Formula & Symmetry & System & Method & Volume [Å³/atom] & lab value \\
\hline
TaO2Cl & P4/mmm & - & r²SCAN+rVV10 & 19.9 & - \\
CuHgSeCl & #55 & - & r²SCAN+rVV10 & 23.4 & volume 23.54 Å³/atom (diffraction) \\
Pt$_{4}$AlSi & #157 & - & r2SCAN & 14.8 & - \\
Pb$_{7}$Te$_{2}$Cl$_{10}$ & #6 & - & PBE & 31.9 & - \\
AsHBr$_{2}$ & #4 & - & r²SCAN+D4 & 24.7 & - \\
LaSbSe & #62 & - & r²SCAN+rVV10 & 27.9 & - \\
ZrPd$_{3}$Cd$_{2}$ & #164 & - & r2SCAN & 17.4 & - \\
LiSrSb & Pnma & - & r2SCAN & 27.5 & volume 27.29 Å³/atom (diffraction) \\
hcp iron(I) hydride & - & - & PBE & 6.5 & - \\
Zr$_{2}$CuSb$_{3}$ & #115 & - & r2SCAN & 22.2 & volume 22.51 Å³/atom (diffraction) \\
BaYb$_{2}$As$_{2}$ & #164 & - & r2SCAN & 32.2 & - \\
La$_{2}$C$_{6}$Sb & #164 & - & r²SCAN+rVV10 & 15.9 & - \\
ordered CsRb$_{0.5}$K$_{1.5}$Sb & P$\bar{4}$m2 & - & r2SCAN & 41.3 & - \\
Ru$_{2}$Rh & #194 & - & r2SCAN & 13.6 & - \\
lutetium monotelluride & #187 & no spin & r2SCAN & 27.6 & LuTe (Fm-3m): volume 26.48 Å³/atom (diffraction) \\
γ-manganese(III) oxide hydroxide & - & - & r²SCAN+U+rVV10 & 8.4 & volume 8.45 Å³/atom (diffraction) \\